Task: estimate the DFT-HSE06 result for disodium hexafluoroiridate [#162] (-0.5% biaxial strain in the (0001) plane).
Answer: a 5.452 angstrom, cell parameter along the c axis 4.715 angstrom, D$_{calc}$ 4.819 g/cm3, mean distance to the closest neighbouring atom 2.020 angstrom, distance from fluorine to the closest atom in its first coordination shell 1.938 angstrom and longest F–neighbour distance in the first coordination sphere 1.938 angstrom

Task: estimate the DFT-HSE06 result for CaSO [#44].
Answer: a 4.224 angstrom, unit-cell parameter b 5.755 angstrom, cell parameter along the c axis 4.528 angstrom, D$_{calc}$ 2.659 g/cm3 and mean distance to the closest neighbouring atom 1.877 angstrom

Q: What does DFT-r2SCAN give for Sc3N [R-3c]?
A: The a is 5.669 angstrom, the cell parameter along the c axis is 15.71 angstrom, the D$_{calc}$ is 3.391 g/cm3, the mean distance to the closest neighbouring atom is 2.252 angstrom, the distance from nitrogen to the closest atom in its first coordination shell is 2.252 angstrom and the longest N–neighbour distance in the first coordination sphere is 2.252 angstrom.

Task: estimate the DFT-PBEsol result for Y2ScAlO6 [R-3] (+1.6% uniaxial strain along [0001]).
Answer: a 5.456 angstrom, cell parameter along the c axis 13.25 angstrom, D$_{calc}$ 5.043 g/cm3, mean distance to the closest neighbouring atom 1.990 angstrom, distance from scandium to the closest atom in its first coordination shell 2.080 angstrom and longest Sc–neighbour distance in the first coordination sphere 2.080 angstrom

Q: What does DFT-HSE06 give for Na2ZnSnTe4 [I-4]?
A: The a is 7.157 angstrom, the cell parameter along the c axis is 11.35 angstrom, the D$_{calc}$ is 4.230 g/cm3 and the mean distance to the closest neighbouring atom is 2.786 angstrom.

Q: What does DFT-r2SCAN give for CdGe$_{2}$O$_{5}$ [#2]?
A: The a is 5.360 angstrom, the unit-cell parameter b is 5.550 angstrom, the cell parameter along the c axis is 6.933 angstrom, the D$_{calc}$ is 6.199 g/cm3 and the mean distance to the closest neighbouring atom is 1.837 angstrom.

Task: estimate the DFT-HSE06 result for Pb$_{6}$Cd$_{4}$Se$_{4}$TeS$_{5}$ [#6] (-4.5% uniaxial strain along [100]).
Answer: a 6.973 angstrom, unit-cell parameter b 4.248 angstrom, cell parameter along the c axis 17.61 angstrom, D$_{calc}$ 7.372 g/cm3, mean distance to the closest neighbouring atom 2.801 angstrom and distance from cadmium to the closest atom in its first coordination shell 2.587 angstrom

Q: What does r²SCAN+D3(BJ) give for AgAuS [#11]?
A: The a is 4.090 angstrom, the unit-cell parameter b is 5.929 angstrom, the cell parameter along the c axis is 5.749 angstrom, the D$_{calc}$ is 8.508 g/cm3 and the mean distance to the closest neighbouring atom is 2.397 angstrom.
When AgAuS (petrovskaite) is measured, the density is 9.44 g/cm³ (X-ray density).

Q: What does DFT-PBEsol give for NaBaAgSnS$_{4}$ [#82]?
A: The a is 7.060 angstrom, the cell parameter along the c axis is 7.993 angstrom, the D$_{calc}$ is 4.295 g/cm3 and the mean distance to the closest neighbouring atom is 2.572 angstrom.

Task: estimate the DFT-r2SCAN result for ZrMoSi [Pnma] (+1.5% biaxial strain in the (001) plane).
Answer: a 7.094 angstrom, unit-cell parameter b 3.577 angstrom, cell parameter along the c axis 8.145 angstrom, D$_{calc}$ 6.917 g/cm3, mean distance to the closest neighbouring atom 2.619 angstrom and distance from zirconium to the closest atom in its first coordination shell 2.781 angstrom

Task: estimate the DFT-r2SCAN result for Sc$_{4}$Pt$_{2}$PdCu [#166].
Answer: a 4.633 angstrom, cell parameter along the c axis 22.71 angstrom, D$_{calc}$ 8.729 g/cm3 and mean distance to the closest neighbouring atom 2.821 angstrom

Q: What does DFT-r2SCAN give for Ni$_{2}$Pd$_{4}$Cu$_{3}$Sn$_{3}$ [#156]?
A: The a is 4.369 angstrom, the cell parameter along the c axis is 10.73 angstrom, the D$_{calc}$ is 10.21 g/cm3, the mean distance to the closest neighbouring atom is 2.584 angstrom, the distance from palladium to the closest atom in its first coordination shell is 2.580 angstrom and the longest Pd–neighbour distance in the first coordination sphere is 3.275 angstrom.

Q: What does DFT-r2SCAN give for Ti$_{3}$VO$_{8}$ [#21] (-0.75% biaxial strain in the (100) plane)?
A: The a is 5.391 angstrom, the unit-cell parameter b is 9.412 angstrom, the cell parameter along the c axis is 5.301 angstrom, the D$_{calc}$ is 3.982 g/cm3, the mean distance to the closest neighbouring atom is 1.923 angstrom and the longest O–neighbour distance in the first coordination sphere is 1.981 angstrom.

Q: What does DFT-HSE06 give for Li$_{2}$HgSiS$_{3}$Se [#8] (Cm order with 67% unlike pairs)?
A: The a is 7.888 angstrom, the unit-cell parameter b is 7.805 angstrom, the cell parameter along the c axis is 6.779 angstrom, the D$_{calc}$ is 4.055 g/cm3 and the mean distance to the closest neighbouring atom is 2.273 angstrom.

Task: estimate the DFT-HSE06 result for Al$_{5}$PSb$_{4}$ [#160].
Answer: a 4.264 angstrom, cell parameter along the c axis 52.33 angstrom, D$_{calc}$ 3.948 g/cm3, mean distance to the closest neighbouring atom 2.574 angstrom, distance from aluminum to the closest atom in its first coordination shell 2.375 angstrom and longest Al–neighbour distance in the first coordination sphere 2.666 angstrom

Task: estimate the r²SCAN+D3(BJ) result for benzene I (C$_{6}$H$_{6}$) (+1.5% biaxial strain in the (010) plane).
Answer: a 6.699 angstrom, unit-cell parameter b 7.201 angstrom, cell parameter along the c axis 9.365 angstrom, D$_{calc}$ 1.149 g/cm3, mean distance to the closest neighbouring atom 1.083 angstrom and distance from hydrogen to the closest atom in its first coordination shell 1.082 angstrom
When C6H6 (Pbca) is measured, a = 6.914, b = 7.476, c = 9.563 Å (150 K, X-ray diffraction, on the paper's own axes).